With r²SCAN, we obtain for C12H10Cl2HgN4O2 [No. 13] a r2SCAN gap without the coupling of 3.00 eV. Calculations on CaGa2I6 [No. 146] with r²SCAN yield a r2SCAN gap without the coupling of 2.80 eV. With r²SCAN, we obtain for K2VO2F3 [No. 62] a r2SCAN gap without the coupling of 3.41 eV. Calculations on K2Ca(SO4)2 [R-3m] with r²SCAN yield a r2SCAN gap without the coupling of 6.77 eV. Calculations on Ba2MgRe2N6 [No. 166] with r²SCAN yield a r2SCAN gap without the coupling of 1.75 eV. With r²SCAN, we obtain for lanthanum(III) selenide (La2Se3) [No. 167] a r2SCAN gap without the coupling of 2.71 eV. In experiments on La2Se3 (I-43d), the band gap is 2.3 eV. Calculations on Sr2BiV3O11 [P-1] with r²SCAN yield a r2SCAN gap without the coupling of 3.05 eV. Calculations on FrRh(SO4)2 [P-1] with r²SCAN yield a r2SCAN gap without the coupling of 2.04 eV. With r²SCAN, we obtain for KBaLaF6 [P-6] a r2SCAN gap without the coupling of 7.28 eV. Calculations on FrK2Cu3P2 [R-3m] with r²SCAN yield a r2SCAN gap without the coupling of 1.31 eV. With r²SCAN, we obtain for ilmenite-type magnesium metagermanate a r2SCAN gap without the coupling of 4.86 eV. In experiments on MgGeO3 (Pbca), the optical gap is 5.68 eV (polycrystal, 295 K, diffuse reflectance). Calculations on CuCo4InSe8 [No. 216] with r²SCAN yield a r2SCAN gap without the coupling of 0.35 eV. With r²SCAN, we obtain for RbTlCu2Br4 [No. 23] a r2SCAN gap without the coupling of 2.59 eV. Calculations on MgAl4O7 [No. 15] with r²SCAN yield a r2SCAN gap without the coupling of 5.12 eV. With r²SCAN, we obtain for collinsite (Ca2Mg(PO4)2·2H2O) a r2SCAN gap without the coupling of 6.35 eV. Calculations on Rb3K5Br8 [R-3m] with r²SCAN yield a r2SCAN gap without the coupling of 5.06 eV. With r²SCAN, we obtain for ordered PbZr0.8Ti0.2O3 [No. 1] a r2SCAN gap without the coupling of 3.04 eV. Calculations on RbGaH2 [No. 62] with r²SCAN yield a r2SCAN gap without the coupling of 1.76 eV. With r²SCAN, we obtain for K2Na2P4O12·2H2O [No. 2] a r2SCAN gap without the coupling of 6.18 eV. Calculations on Zn2PdF8 [No. 12] with r²SCAN yield a r2SCAN gap without the coupling of 2.04 eV. Calculations on HgCd2Te2Se [Cmc21] with r²SCAN yield a r2SCAN gap without the coupling of 0.62 eV. Calculations on ordered K0.5Li0.5AgI2 [No. 23] with r²SCAN yield a r2SCAN gap without the coupling of 1.75 eV. With r²SCAN, we obtain for CaHfTeO6 [No. 163] a r2SCAN gap without the coupling of 3.84 eV. Calculations on δ1-lithium zinc phosphate with r²SCAN yield a r2SCAN gap without the coupling of 4.93 eV. With r²SCAN, we obtain for RbCaH2F [P4/mmm] a r2SCAN gap without the coupling of 3.56 eV. With r²SCAN, we obtain for CdGaCl5 [No. 15] a r2SCAN gap without the coupling of 3.36 eV. Calculations on Ba2ScInS5 [Cmc21] with r²SCAN yield a r2SCAN gap without the coupling of 2.21 eV. Calculations on Li(H2Se)(SeH) [No. 12] with r²SCAN yield a r2SCAN gap without the coupling of 3.68 eV. Calculations on 4H-zinc selenide [No. 186] with r²SCAN yield a r2SCAN gap without the coupling of 1.89 eV. In the lab, ZnSe (zincblende, F-43m) shows a band gap of 2.67 eV. With r²SCAN, we obtain for K4(O2)F6 [P-1] a r2SCAN gap without the coupling of 0.44 eV. Calculations on C10H10BrO5P [No. 2] with r²SCAN yield a r2SCAN gap without the coupling of 2.65 eV. Calculations on CLYB (Cs2LiYBr6) [No. 166] with r²SCAN yield a r2SCAN gap without the coupling of 4.56 eV. Experiment gives Cs2LiYBr6 (Fm-3m) a band gap of 5.7 eV.